PbCdSTe [P4/mmm], at 0.5 GPa by PBE => density of states within about 0.2 eV of the Fermi level 0.147 states/eV per atom
ordered Mg$_{0.5}$Zn$_{0.5}$SnO$_3$ [R3] by PBE => electron effective mass 0.24 m_e
In$_5$AlP$_3$As$_3$ [P3m1] by PET-OMAD-S (machine-learned potential) => elastic constant C44 25.58 GPa
NbSe2Br2 [C2/m], +1.2% biaxial strain in the (001) plane by PBE+D3(BJ) => lattice constant a 6.682 Å, lattice constant b 11.82 Å, lattice constant c 6.974 Å, density 5.334 g/cm³, mean distance to the nearest neighbour 2.551 Å, shortest distance from Br to its first shell of neighbours 2.761 Å [expt.: NbSe2Br2 (C2/m): a = 6.662, b = 11.677, c = 7.083 Å (293 K, X-ray diffraction, on the paper's own axes)]
15R-ZnS by PBE+D3(BJ) (remark: doubtful: it includes the strain energy of another functional's geometry) => energy relative to the P3m1 structure 0.49 meV/atom
Ta$_3$VC$_4$ [C2/m], R-3m order by SevenNet-0 (machine-learned potential) => volume 10.7 Å³/atom
ordered PbGe$_{0.5}$Si$_{0.5}$O$_4$ [I-4] by r²SCAN => density 8.073 g/cm³, mean distance to the nearest neighbour 1.795 Å, lattice constant a 4.848 Å, lattice constant c 11.26 Å
Na$_2$HPO$_4$ [P2$_1$], -1% uniaxial strain along [010] by HSE06@PBE => calculated smallest direct gap 6.926 eV